formula & symmetry & case & functional & remark & volume [Å^3/atom] & measured \\
\hline
gallium phosphide (GaP) & - & at the r2SCAN geometry & AFQMC & in a supercell of 8 atoms, carried to the infinite crystal by the RPA & 20.1 & volume = 20.24 Å³/atom (diffraction) \\
antifluorite lithium oxide & - & - & HSE06+D3 & - & 7.4 & volume = 8.23 Å³/atom (diffraction) \\
hexagonal chromium disilicide & - & - & PBE0 & - & 11.4 & volume = 12.02 Å³/atom (diffraction) \\
La$_3$Si$_2$ & P4/mbm & - & BEEF-vdW & - & 28.0 & - \\
NaCl-type ytterbium monosulfide & - & - & r2SCAN+rVV10 & - & 21.1 & volume = 22.87 Å³/atom (diffraction) \\
MnP-type iridium monosilicide & - & - & PBE+D3 & - & 14.0 & volume = 13.99 Å³/atom (diffraction) \\
Rh & Fm-3m & - & r2SCAN0 & - & 13.3 & volume = 13.75 Å³/atom (diffraction) \\
wolframite-type MgMoO4 & P2/c & - & B3LYP & - & 11.1 & MgMoO4 (C2/m): volume = 13.23 Å³/atom (293 K, diffraction) \\
HoPt$_3$ & Pm$\bar{3}$m & - & vdW-DF2 & - & 19.2 & volume = 16.78 Å³/atom (diffraction) \\
rutile osmium dioxide & - & - & r2SCAN+D3 & - & 10.6 & volume = 10.75 Å³/atom (diffraction) \\
chalcopyrite silver gallium sulfide & - & - & vdW-DF-cx & - & 21.2 & volume = 21.15 Å³/atom (diffraction) \\
Au$_2$HfAl & Fm$\bar{3}$m & - & vdW-DF-cx & - & 17.5 & - \\
GdPdBi & F-43m & - & vdW-DF-cx & - & 24.8 & - \\
filled skutterudite EuRu$_4$Sb$_{12}$ & - & - & PBE+D3 & - & 23.5 & - \\
aluminum nitride (AlN) & - & - & HSEsol & - & 10.2 & volume = 10.43 Å³/atom (diffraction) \\
gamma-copper(I) bromide & - & at the r2SCAN geometry & AFQMC & in a supercell of 8 atoms, carried to the infinite crystal by the RPA & 22.9 & volume = 23.09 Å³/atom (diffraction) \\